{"formula": "tetragonal Bi2VSbO8", "sg": "I-4", "case": "under 10 GPa pressure", "xc": "mBEEF", "calculated band gap [eV]": 2.38}
{"formula": "monoclinic CsCuAlF6", "sg": "C2", "case": "fixed CsAgAlF6 cell", "xc": "r2SCAN+rVV10", "calculated band gap [eV]": 1.45}
{"formula": "AlB2-type TiB2", "sg": "P6/mmm", "xc": "MN12-L", "calculated band gap [eV]": 0.00, "lab value": "band gap 0 eV (a metal, no gap)"}
{"formula": "monoclinic Ra2SrCaBr8", "sg": "C2/m", "case": "uniaxial [010] strain of +1%", "xc": "HISS", "calculated band gap [eV]": 5.61}
{"formula": "tetragonal Ba2CaSbBr2Cl", "sg": "P4/mmm", "xc": "HISS", "calculated band gap [eV]": 1.87}
{"formula": "orthorhombic LaAuS2", "sg": "Pnnm", "xc": "evGW0@r2SCAN", "calculated band gap [eV]": 2.49}
{"formula": "monoclinic Pb2MgSnSe4", "sg": "P2/m", "case": "uniaxial [010] strain of +1.5%", "xc": "DFT-HSE06", "calculated band gap [eV]": 0.23}
{"formula": "BaLiP", "sg": "P63/mmc", "xc": "DFT-PBEsol", "calculated band gap [eV]": 0.87}
{"formula": "YAgS2", "sg": "P3m1", "xc": "r2SCANh", "calculated band gap [eV]": 3.02}
{"formula": "rhombohedral MgCaO2", "sg": "R-3m", "xc": "r2SCANh", "calculated band gap [eV]": 5.92}
{"formula": "monoclinic Cd2SnHgS2Te2", "sg": "Cm", "xc": "DFT-PBEsol", "calculated band gap [eV]": 0.00}
{"formula": "trigonal YTi2N3", "sg": "P-3m1", "xc": "SCAN+rVV10", "calculated band gap [eV]": 0.00}
{"formula": "orthorhombic TaWMo2P4", "sg": "Pmm2", "xc": "r2SCAN+D3(BJ)-ATM", "calculated band gap [eV]": 0.00}
{"formula": "tetragonal BaSrPF", "sg": "P4/nmm", "xc": "DFT-HSE06", "calculated band gap [eV]": 2.05}
{"formula": "orthorhombic InS (indium(II) sulfide)", "sg": "Pnnm", "case": "(100) in-plane biaxial strain of -1.2%", "xc": "DFT (LDA)", "remark": "doubtful: the result may owe much to the strain of another method's geometry", "calculated band gap [eV]": 1.44, "lab value": "unstrained InS (Pnnm): band gap 1.9 eV (single crystal, 300 K, optical measurements)"}
{"formula": "rhombohedral Ti2GaB6", "sg": "R-3m", "xc": "DFT-r2SCAN", "calculated band gap [eV]": 0.00}